Simulation summary

LDA+U run on V2Mg3O8(0001) (R-3m), 4.6 Å thick finished: electron affinity (EA) = 3.39 eV
PBEsol+U+D3 run on CuSr2O2Br(11-20) (R-3m), 8.0 Å thick finished: electron affinity (EA) = 1.13 eV
MGGAC run on Li3BrI2(100) (Imm2), 10.9 Å thick finished: electron affinity (EA) = 1.45 eV
HSE06@PBE run on ordered Sn0.5Ge0.5Se0.5Te0.5(11-20) (R3m), 10.5 Å thick finished: electron affinity (EA) = 4.01 eV
HSE06 hybrid DFT run on InGaAlAs3 (P3m1), (11-20) surface, 10.3 Å film finished: electron affinity (EA) = 4.00 eV
DFT-LDA run on BiSeI (P21/m), 2D sheet, 1L finished: electron affinity (EA) = 4.82 eV; vs lab value: BiSeI (Pnma): electron affinity 4.1 eV (film, UPS ionisation energy minus the measured optical gap)
SCAN+rVV10 run on SnZn2O4(110) (Cmmm), 9.6 Å thick finished: electron affinity (EA) = 4.67 eV; vs lab value: SnZn2O4 (Fd-3m): electron affinity 4.33 eV
HSE06 hybrid DFT run on pyrite-type GeN2 (Pa-3), (001) surface, 7.0 Å film finished: electron affinity (EA) = 3.29 eV
rev-vdW-DF2 run on Sr3As2(010) (Immm), 11.9 Å thick finished: electron affinity (EA) = 2.97 eV
r2SCAN meta-GGA run on ordered Ge0.25Si0.75(110) (I-42d), hydrogen-terminated film, 7.8 Å thick finished: electron affinity (EA) = 3.36 eV
sX-LDA run on InAgSeTe(010) (Cc), 13.3 Å thick finished: electron affinity (EA) = 4.63 eV
mTASK run on HfSnO4 (P2/c), (010) surface, 11.5 Å film finished: electron affinity (EA) = 2.29 eV
HSE06+D3 run on ZrTeSe4 (C2/m), sheet, 2 layers finished: electron affinity (EA) = 4.54 eV
HSE06 hybrid DFT run on ordered Mg0.25Cd0.75S0.5Se0.5(11-20) (R3m), 4.2 Å thick finished: electron affinity (EA) = 3.38 eV
r2SCAN meta-GGA run on GeSc2Te4(100) (I-4m2), 5.8 Å thick finished: electron affinity (EA) = 4.13 eV
DFT-LDA run on AlCuSe2(101) (P42/m), 8.3 Å thick finished: electron affinity (EA) = 3.78 eV